crystal	symmetry	system	theory	remark	result	experiment
hexagonal HgO	-	-	HSE06+D3	doubtful: two programs disagree under rVV10	mean nearest-neighbour (NN) spacing 2.031 Å; minimum first-shell distance around O 2.031 Å; longest O bond length in the first coordination shell 2.031 Å	-
RuMo3CN3	Pm, #6	-	r2SCAN+SOC	-	average DOS within approximately ±0.2 eV of the Fermi level 0.354 states/eV per atom	-
TiAgSn	P63/mmc	-	MN15-L	-	average DOS within approximately ±0.2 eV of the Fermi level 0.731 states/eV per atom	-
CuRbO	I4/mmm, #139	-	r2SCAN+D3(BJ)-ATM	-	formation energy from the elements -1.07 eV/atom	-
Ag2CaSr	Amm2, #38	-	HSE06	-	calculated energy gap 0.00 eV	-
PdPtSi4	P4/mmm, #123	-	HISS	-	average DOS within approximately ±0.2 eV of the Fermi level 0.177 states/eV per atom	-
MgO	Fm-3m	+2.25% uniaxial strain along [111], other dimensions held	WC	-	strain energy per atom 5.035 meV per atom; axial stress under uniaxial loading (tensile positive) 7.637 GPa	-
WRuP2	P6_3/mmc, #194	-	LDA	-	formation energy from the elements -0.48 eV/atom	-
NaYW2O8	I-4	-	LDA	-	calculated minimum direct band gap 3.904 eV	-
InPd3	Pm-3m, #221	-	r²SCAN	without LO-TO splitting	highest-frequency Γ mode without LO–TO splitting 196 cm-1	-
SnAg5	R32, #155	-	HSE06	-	formation energy from the elements -0.01 eV/atom	-
Ba4Te3O	Pm-3m, #221	-	SCAN	-	calculated energy gap 1.27 eV	-
ScWO4	Cmmm	-	r²SCAN	doubtful: the cells may be in different spin or electronic states, so their differences needn't come from the stated change	average DOS within approximately ±0.2 eV of the Fermi level 0.279 states/eV per atom	-
Re2STe3	P-3m1	-	r²SCAN	doubtful: it includes the strain energy of another functional's geometry	formation energy from the elements 0.10 eV/atom	-
orthorhombic NiGe	-	uniaxially strained by -1.5% along [010]	r2SCAN+rVV10	-	mean atomic volume 13.1 Å³ per atom	unstrained NiGe (Pnma): volume 13.40 Å³/atom (diffraction)
Na6OSe2	P-3m1, #164	-	PBEsol	without LO-TO splitting	highest-frequency Γ mode without LO–TO splitting 386 cm-1	-